First-principles data

Within PBEsol, a nitrogen substitutional on oxygen (N$_{O}$) (3-fold site) in SnSiO$_4$ in Cmmm, No. 65 (1 of 16 replaced) is found to have a net spin magnetic moment per cell of 1 Bohr magnetons. Within r2SCAN+D4, a (100)-oriented surface of Ga$_3$NAs$_2$ in Imm2, No. 44 (d$_{slab}$ = 5.6 Å) is found to have a calculated band-gap energy of 0.94 eV. Hf5ZrGa2N2 in Cm was studied in PBE, where its DOS near E$_F$ (about ±0.4 eV) equals 0.500 states/eV per atom. The (110) surface of chalcopyrite AgGaS2 in I-42d (4.1 Å film) was studied in PBE+D3(BJ), where its calculated band-gap energy equals 2.44 eV. Measurements on bulk AgGaS2 (chalcopyrite, I-42d) find a band gap of 2.7 eV (298 K). Ag$_2$Cr$_3$S$_6$Te in P-62m, No. 189 was studied in MACE-MPA-0 (machine-learned potential), where its formation enthalpy equals -0.44 eV per atom. Tl in Cmcm, No. 63 was studied in PBEsol, where its V/N equals 28.6 Å^3/atom. Experiment gives Tl (P63/mmc) a volume of 28.57 Å³/atom (297 K, diffraction). A (010)-oriented surface of MoPt$_2$ intermetallic in Immm, No. 71 (d$_{slab}$ = 7.9 Å) was studied in PBE, where its DOS near E$_F$ (about ±0.2 eV) equals 0.949 states/eV per atom. AlInGa₄As₆(010) surface in Cm (18.2 Å thick layer) was studied in HSE06@PBE, where its calculated band-gap energy equals 1.40 eV. Within PBEsol, K$_3$NaTe$_2$O$_6$ in P-3, No. 147 is found to have a polycrystalline transverse sound velocity of 2.117 km/s and a Debye temperature Θ$_D$ from the average sound velocity of 266.4 K. In$_3$Ga$_2$Al$_3$N$_8$ (indium gallium aluminum nitride) in Cm, No. 8 was studied in PBEsol+D3(BJ) (remark: doubtful: it includes the strain energy of another functional's geometry), where its formation enthalpy equals -0.66 eV per atom. Within HSE06@PBE, a (010)-oriented surface of Ga$_2$Al$_2$P$_3$As in Cm, No. 8 (d$_{slab}$ = 3.9 Å) is found to have a CBM depth below vacuum of 3.43 eV. Within PBEsol, halite (NaCl) is found to have a G$_{VRH}$ of 15.63 GPa, an E$_{Hill}$ of 39.29 GPa, a stiffness matrix element C11 of 57.69 GPa, a stiffness matrix element C12 of 11.52 GPa, a stiffness matrix element C44 of 11.99 GPa and a Poisson's ratio ν$_H$ in the Hill approximation of 0.257. Experiment gives it a shear modulus of 14.8 GPa, a Young's modulus of 40 GPa (rock salt), a C11 of 49.1 GPa (halite, single crystal, 298 K), a C12 of 12.4 GPa (single crystal, 298 K, adiabatic), a C44 of 12.75 GPa and a Poisson's ratio of 0.255 (rock salt, 295 K, Hill average of measured single-crystal constants, ultrasonic pulse).